Simulation summary

Hf$_2$Sn (I4/mcm, tetragonal) was studied in LAK (remark: doubtful: it includes the strain energy of another functional's geometry), where its formation energy equals -0.22 eV per atom.

Within r²SCAN-L, Sr$_2$CdSi (Amm2, orthorhombic) is found to have a reflectance at 589 nm of 38.91 %, a refractive index at 589 nm of 2.511, an extinction coefficient at 589 nm of 2.028, a refractive index at 193 nm of 0.951 and an extinction coefficient at 193 nm of 1.455.

Within vdW-DF-C09, Hf2GaC (R-3m) is found to have a density of states within about 0.4 eV of the Fermi level of 0.303 states/eV per atom.

Within HSE06, Ba$_2$Mg$_4$Au$_2$ZnCd (P4mm, tetragonal) (1 + 1 superlattice) is found to have a formation energy of -0.38 eV per atom.

ZrTiTa2V4Ge4 (Pmm2) (1 + 1 superlattice) was studied in PET-OMat-S (machine-learned potential), where its volume equals 15.7 Å³ per atom.

ζ-Nb$_4$C$_3$ was studied in PBEsol, where its density of states within about 0.4 eV of the Fermi level equals 0.351 states/eV per atom.

Within LDA, TiNb (P$\bar{6}$m2, hexagonal) (1 + 1 superlattice) is found to have a volume of 16.9 Å³ per atom.

K6OSeS (P3m1, No. 156) (1 + 1 superlattice) was studied in HSE06, where its theoretical band gap equals 2.90 eV.

NaCl-type indium antimonide was studied in r2SCAN, where its volume equals 28.2 Å³ per atom. As measured, InSb (F-43m) has a volume of 34.12 Å³/atom (diffraction).

CVMo (P3m1, trigonal) (3 + 3 superlattice) was studied in RPA@r²SCAN, where its formation energy equals -0.30 eV per atom.

Within HSE06, V$_3$Mo$_3$Sn$_2$ (R$\bar{3}$, rhombohedral) (2 + 2 superlattice) is found to have a theoretical band gap of 0.00 eV.

Within LAK, ZrPdGa (P6$_3$/mmc, hexagonal) is found to have a volume of 17.9 Å³ per atom.

Within LDA, CdSbP (R3m, rhombohedral) is found to have a volume of 22.4 Å³ per atom.

NbSeS (P3m1, trigonal) (3 + 3 superlattice) was studied in vdW-DF3-opt1, where its volume equals 20.2 Å³ per atom.

cadmium metasilicate (Pm$\bar{3}$m, cubic) was studied in HSE06, where its formation energy equals -1.87 eV per atom. In experiments on CdSiO3 (monoclinic, P21/c), the formation enthalpy is -1189 kJ/mol, or -2.465 eV/atom (298 K).

Within r2SCAN, CdTiAl$_2$ (P4/mmm, tetragonal) is found to have a formation energy of -0.26 eV per atom.